Computed values

1. Al3AsSb2 (No. 44): PBEsol lowest optical phonon at the zone centre (negative if imaginary) 62.92 cm⁻¹
2. Hf4CoSi (No. 97): GAM calculated band gap 0.0 eV
3. SrAl (No. 139): LDA+SOC density of states within about 0.2 eV of the Fermi level 0.710 states/eV per atom
4. Y4Ga2N (No. 139): HSE06 formation energy -0.9 eV per atom
5. epsilon1-Cu3Ge (Pmmn), +1.5% biaxial strain in the (001) plane: PET-OMat-S (machine-learned potential) volume 13 Å³ per atom
6. In4BP5 (I-4m2): PET-MAD-S 1.6 (machine-learned potential) volume 22 Å³ per atom
7. PbGaAlSe4 (No. 125): B3LYP lowest optical phonon at the zone centre (negative if imaginary) -26.59 cm⁻¹
8. Ce2TeH4 (R-3m): PBEsol density of states within about 0.2 eV of the Fermi level 1.990 states/eV per atom, spin polarisation near the Fermi level 94.38 %, shear modulus (Hill average) 44.03 GPa, Young's modulus (Hill average) 109.4 GPa, elastic constant C11 146.7 GPa, elastic constant C12 42.10 GPa
9. stannite Cu2ZnSnS4, uniaxial [100] strain of +1.5%: PET-OMat-S (machine-learned potential) volume 20 Å³ per atom [experiment: unstrained Cu2ZnSnS4 (I-4): volume 20.02 Å³/atom (293 K, diffraction)]
10. RbNaS (P4/nmm), on the lattice of CsNaS: HSE06 calculated band gap 3.0 eV
11. T′-La2CuO4 (I4/mmm), -2.25% biaxial strain in the (100) plane: PBEsol volume 14 Å³ per atom [experiment: unstrained La2CuO4 (Cmce): volume 13.63 Å³/atom (diffraction)]
12. Y2N (No. 141): PBEsol lowest optical phonon at the zone centre (negative if imaginary) 133.8 cm⁻¹
13. NiAg2In (No. 139): MACE-MPA-0 (machine-learned potential) formation energy 0.0 eV per atom
14. Mg3CdTe4 (No. 215), under 2 GPa pressure: r2SCAN calculated band gap 2.5 eV [experiment: Mg3CdTe4 (alloy, F-43m): band gap 2.8 eV (film)]
15. CaMo2O4 (I41/amd): LDA (remark: doubtful: it includes the strain energy of another functional's geometry) formation energy -2.2 eV per atom
16. Ti2PtNiCu2Al2 (No. 115): r2SCAN volume 14 Å³ per atom
17. AgAlTeSe (I212121): r2SCAN mean electronic relative permittivity 6.847, long-wavelength refractive index (mean over directions) 2.617
18. MnCo2AuN (No. 123): PBEsol formation energy -0.1 eV per atom
19. SrPb2O2F2 (C2/m): HSE06 calculated smallest direct gap 3.439 eV
20. WN (No. 189), lattice fixed to that of TaN: LDA density of states within about 0.2 eV of the Fermi level 0.971 states/eV per atom
21. RuPd2NiGe2 (No. 115), uniaxial [001] strain of +0.5%: HISS volume 14 Å³ per atom
22. TaCo2Sb2 (No. 164): RPA@r2SCAN formation energy 0.0 eV per atom
23. Hg3Zn2Te5 (R3m): PBEsol calculated band gap 0.0 eV
24. Tl3TaTe4 (No. 217): PBEsol mean electron effective mass 0.57 electron masses